According to r2SCAN+rVV10, ZnBe3Se4 (Pmn21) (temperature: 300) has a lattice thermal conductivity along the c axis at 300 K (BTE, r2SCAN) of 25.85 W/(m·K). At the r2SCAN meta-GGA level, AuTlS (Cmce, no. 64) shows a V/N of 26 Å^3/atom. In the lab, MnSnB2O6 (R-3) shows a saturation moment per atom of 0.502 μB (powder, in a saturating field, 1.8 K, saturation magnetization in fields up to 14 T). According to r2SCAN+U, MnSnB2O6 (R-3, no. 148) has a magnetization M of 0.0 μB/atom. At the r2SCAN+rVV10 level, half-Heusler TiFeTe shows a shear modulus of elasticity of 85 GPa and an E of 217 GPa. At the r2SCAN+rVV10 level, Zr3Ag (Fm-3m) shows a volumetric mass density of 7.57 g/cm³, an atomisation energy per atom of 5.13 eV atom⁻¹ and a DOS at EF of 0.907 per eV per atom. According to HSE06 hybrid DFT, rhombohedral LaAlO3 (R-3c) (temperature: 600) has a largest eigenvalue of the κl tensor at 600 K (HSE06 + BTE) of 5.81 W/(m·K), an isotopically pure mean κL at 600 K (HSE06, BTE) of 5.09 W/(m·K), a Γ_4ph/Γ_total of heat-carrying modes (600 K, BTE, HSE06) of 16.0 %, a mean free path above which phonons carry half of the heat at 600 K (Boltzmann transport, HSE06) of 1.6 nm, an aa component of the lattice thermal conductivity tensor at 600 K (phonon Boltzmann equation, DFT-HSE06) of 4.72 W/(m·K) and a phononic thermal conductivity κph parallel to the crystallographic b axis at 600 K from the BTE at the HSE06 level of 4.72 W/(m·K). At the r2SCANh level, ordered Zr0.5Ti0.5Ta2O4N2 (P-1, no. 2) shows a magnetization M of 0.0 μB/atom. At the r2SCAN+U level, the TiPt2O4 (101) surface (I4_1/amd, no. 141) shows a specific surface energy of 1.0 J/m². According to DFT (PBEsol), V2GaKO7 (P2_1/c, no. 14) (temperature: 300) has a κ_lat,c (300 K, BTE, PBEsol) of 1.43 W/(m·K). As measured, BP (F-43m) has a thermal conductivity of 540 W/(m K). According to Boltzmann equation in r2SCAN+rVV10, zinc blende BP (F-43m, no. 216) (temperature: 300) has an isotropically averaged lattice contribution to the thermal conductivity at 300 K (vdW-corrected r2SCAN) of 481.6 W/(m·K), a 300 K lattice thermal conductivity (LTC) in the lowest-κ direction from r2SCAN Boltzmann transport calculations of 481.61 W/(m·K), a ratio of maximum to minimum directional lattice thermal conductivity at 300 K from the Boltzmann transport equation with the r2SCAN functional of 1.00, an average phonon linewidth-to-frequency ratio at 300 K from the Boltzmann transport equation with r2SCAN of 0.10 % and a fractional contribution of intermode tunnelling to κph at T = 300 K from the phonon Boltzmann equation in r2SCAN of 0.00 %. According to r2SCAN+rVV10, the Al2KGeAs (12-1) surface (P2_1/c, no. 14) has a specific surface energy of 0.6 J/m². At the r2SCAN meta-GGA level, Zn6Au5Tb3 (Immm, no. 71) shows an electron-phonon resistivity at 300 K of 35 uOhm cm.